crystal & space group & system & theory & remark & result & lab value \\
\hline
cubic perovskite BaRuO3 & - & - & AM05 & doubtful & G_H 91.78 GPa; polycrystalline Young's modulus (Hill) 234.4 GPa; elastic stiffness coefficient c11 288.0 GPa; elastic stiffness coefficient c12 118.8 GPa; elastic stiffness coefficient c44 96.90 GPa; polycrystalline Poisson's ratio ν (Hill average) 0.277 & - \\
B3 AlP & - & - & PET-OMat-S (machine-learned potential) & - & ΔH_f -0.63 eV atom⁻¹ & formation enthalpy -166.6 kJ/mol (sphalerite) \\
intermetallic FePdNi2 & Pmm2, No. 25 & +1.5% shear strain between [010] and [100] & DFT (PBEsol) & - & mean distance to the closest neighbouring atom 2.493 angstrom; shortest Ni–X distance (X in the first shell) 2.444 angstrom; first-shell Ni bond distance (max.) 2.672 angstrom & - \\
niobium bromide NbBr5 & I4/m, No. 87 & - & optB88-vdW & doubtful & directionally averaged hole effective mass (harmonic mean) 1.959 m_e & - \\
SnSi5C6 & P3m1, No. 156 & - & DFT (PBE) & - & frequency of the lowest Γ-point optical mode (negative values denote imaginary frequencies) 91.01 cm-1 & - \\
lithium silver chloride LiAg3Cl4 & C2/m, No. 12 & +3% biaxial strain in the (001) plane & DFT (PBE) & - & length of lattice vector a 13.35 angstrom; b-axis lattice constant 3.988 angstrom; unit-cell parameter c 6.579 angstrom; ρ_calc 4.566 g/cm³; mean distance to the closest neighbouring atom 2.677 angstrom; shortest Li–X distance (X in the first shell) 2.628 angstrom & - \\
Ta2GeSi3 & Amm2 & on the lattice of W2GeSi3 & BLYP & - & N(E) within ~0.2 eV of E_F 0.295 states/eV per atom & - \\
ordered ZnSn0.5Si0.5O3 & R3, No. 146 & +2.25% shear strain between [0001] and [1-100] & optB88-vdW & - & strain energy 1.397 meV per atom; shear stress τ 1.971 GPa & - \\
K3B2Nb3O12 & P31m & +2.4% biaxial strain in the (0001) plane, other dimensions held & DFT (PBEsol) & - & average of the two in-plane principal stresses (tension taken as positive) 8.874 GPa & - \\
cadmium mercury fluoride Cd2HgF6 & Immm, No. 71 & - & DFT (PBEsol) & - & average volume per atom 13.5 Å^3/atom & - \\
ordered W0.5Mo0.5SSe & - & 2D slab, +2.25% biaxial strain in its plane & DFT-LDA & - & E_vac − E_CBM 4.46 eV & - \\
WSnS2Te2 & Cm, No. 8 & - & PBE+D3(BJ) & - & average volume per atom 23.5 Å^3/atom & - \\
BiTeI & - & 2D slab, -1% biaxial strain in its plane & r2SCAN meta-GGA & - & strain energy 1.616 meV per atom; mean in-plane stress (σ_xx + σ_yy)/2 (negative in compression) -0.405 N/m & - \\
molybdenum phosphide MoP & P-6m2, No. 187 & - & PET-OMAD-S (machine-learned potential) & - & frequency of the lowest Γ-point optical mode (negative values denote imaginary frequencies) 395.2 cm-1 & - \\
ordered Zr0.5Ti0.5O2 & Pmma, No. 51 & - & PET-MAD-S 1.6+D3(BJ) (machine-learned potential) & - & average volume per atom 12.8 Å^3/atom & - \\
niobium rhenium sulfide NbReS4 & P-3m1, No. 164 & - & DFT (PBEsol) & - & calculated energy gap 0.00 eV & NbReS4 (alloy, P-6m2): optical gap 1.03 eV (1 layer, FTIR absorption onset) \\
aluminum nitride AlN & F-43m, No. 216 & - & DFT (PBE) & - & average volume per atom 10.7 Å^3/atom & AlN (P63mc): volume 10.43 Å³/atom (diffraction) \\
NaBiF2Br2 & P4mm, No. 99 & +2% biaxial strain in the (001) plane & SevenNet-l3i5 (machine-learned potential) & - & frequency of the lowest Γ-point optical mode (negative values denote imaginary frequencies) -44.04 cm-1 & - \\
hafnium molybdenum cobalt silicide HfMoCo2Si2 & Pmn21, No. 31 & - & DFT (PBE) & - & average volume per atom 13.5 Å^3/atom & - \\
CdSeMoO6 & - & sheet, -3% biaxial strain in its plane & DFT (PBEsol) & - & strain energy 13.99 meV per atom; mean in-plane stress (σ_xx + σ_yy)/2 (negative in compression) -4.602 N/m & - \\
B1 PbTe & - & +2.4% uniaxial strain along [001] & GFN1-xTB (tight binding) & - & strain energy 15.96 meV per atom; applied uniaxial stress (σ > 0 for tension) 6.728 GPa & - \\
ordered ZrS0.5SeTe0.5 & - & 2D slab & DFT (PBEsol) & doubtful & N(E) within ~0.2 eV of E_F 0.135 states/eV per atom & - \\
zirconium platinum sulfide ZrPtS4 & P2/m, No. 10 & - & WC & - & calculated minimum direct band gap 0.745 eV & - \\
Au & Im-3m & - & PBE+SOC & - & calculated energy gap 0.00 eV & Au (phase not stated): band gap 0 eV (a metal, no gap) \\